First-principles data

α-Si3N4, biaxially strained by -2.4% in the (0001) plane, cell otherwise fixed by GFN1-xTB (tight binding) -> ΔE vs. the undeformed cell 18.57 meV/atom, half-trace of the in-plane stress tensor (compression negative) -11.27 GPa
Ti (Fm-3m, #225) by optB88-vdW -> electronic density of states near the Fermi level (within about 0.2 eV) 1.710 states/eV per atom, average Fermi velocity 3.501 10⁵ m/s, arithmetic mean of the Voigt and Reuss shear moduli 35.88 GPa, Hill Young's modulus E_H 97.27 GPa, structural energy difference ΔE relative to the hcp phase 58.22 meV/atom, VRH Poisson's ratio 0.355 [measured: Ti (hcp, P63/mmc): Poisson's ratio = 0.34; Ti (α, P63/mmc): shear modulus = 42 GPa (300 K); Ti (α, hcp, P63/mmc): Young's modulus = 116 GPa (annealed)]
Ti3Mo3Al2C4 (P3m1, #156), (10-10)-plane biaxial strain: -2% by PBEsol -> electronic density of states near the Fermi level (within about 0.4 eV) 0.422 states/eV per atom
Ba3ZrSn2O9 (Cmmm, #65) by r2SCAN -> atomic volume 14.4 Å³/atom
Ta2Nb2CN3 (P4/mmm, #123) by PET-OMat-S (machine-learned potential) -> stiffness matrix element C44 53.24 GPa, VRH Poisson's ratio 0.351, longitudinal sound velocity v_l (polycrystalline) 6.146 km/s, transverse wave speed c_T in a polycrystalline solid 2.942 km/s, Debye temperature (elastic) 442.6 K
Mg2AgCd (Fm-3m), -1% uniaxial strain along [111] by PBE+D4 -> electronic density of states near the Fermi level (within about 0.2 eV) 0.273 states/eV per atom, average Fermi velocity 12.60 10⁵ m/s
Fe2Pt2PdNi (Cm, #8), +3.6% axial strain in the [100] direction by LDA -> net magnetization 1.19 μ_B/atom
Mo by PBEsol -> bulk elastic modulus 279 GPa [measured: bulk modulus = 261 GPa (fiber)]
YGa2AlN4 (Pm) by revTPSS -> harmonic average of the effective mass of holes over crystal directions 1.742 m_e
gamma-Ba4Ta2O9 (P63/m, #176), (0001)-plane biaxial strain: +1.2% by PBEsol -> lattice parameter a 6.120 Å, c-axis length 16.23 Å, density 6.655 g/cm3, average nearest-neighbor distance ⟨d_NN⟩ 2.147 Å, minimum distance from Ba to its nearest neighbors 2.616 Å, largest Ba–ligand distance in the first coordination shell 3.419 Å [measured: unstrained Ba4Ta2O9 (P63/m): a = 6.189, c = 16.128 Å (diffraction)]
PdFe2 (Immm, #71) by PBEsol -> net magnetization 1.96 μ_B/atom
Zr5Al2C3 (R-3m) by LAK -> atomic volume 16.9 Å³/atom